DFT results

ScLa₃O₆ (P3m1) by SevenNet-0 (machine-learned potential) -> mean atomic volume 15 A^3/atom
PbMg4S5 (I4/mmm) by PBEsol -> mean atomic volume 19 A^3/atom
FeCaO₂ (P4/mmm) by LDA -> mean atomic volume 11 A^3/atom; vs observed: volume 12.69 Å³/atom (diffraction)
AlIn₂AsSb₂ (Pm) by PBE -> mean atomic volume 32 A^3/atom
AlMg (R-3m) by PW91 -> mean atomic volume 20 A^3/atom
TaCu₃Se₂S₂ (Cmm2) by PBE -> mean atomic volume 22 A^3/atom
GeSnO₄ (F-43m) by PBE+U -> mean atomic volume 25 A^3/atom
YGe₃ (Cmcm), -3% equibiaxial strain in (001) by PET-MAD-S 1.6 (machine-learned potential) -> mean atomic volume 20 A^3/atom
CrTiCN (Pmmm), +2.4% biaxial strain in the (001) plane by PET-OMat-S (machine-learned potential) -> mean atomic volume 10 A^3/atom
MnSrBaO₄ (Pna2₁) by PBE+U -> mean atomic volume 17 A^3/atom
In₄CuAg (I422), -3% equibiaxial strain in (110) by SevenNet-l3i5 (machine-learned potential) -> mean atomic volume 22 A^3/atom
Li₆PAs (P-6m2) by PET-OMAD-S (machine-learned potential) -> mean atomic volume 15 A^3/atom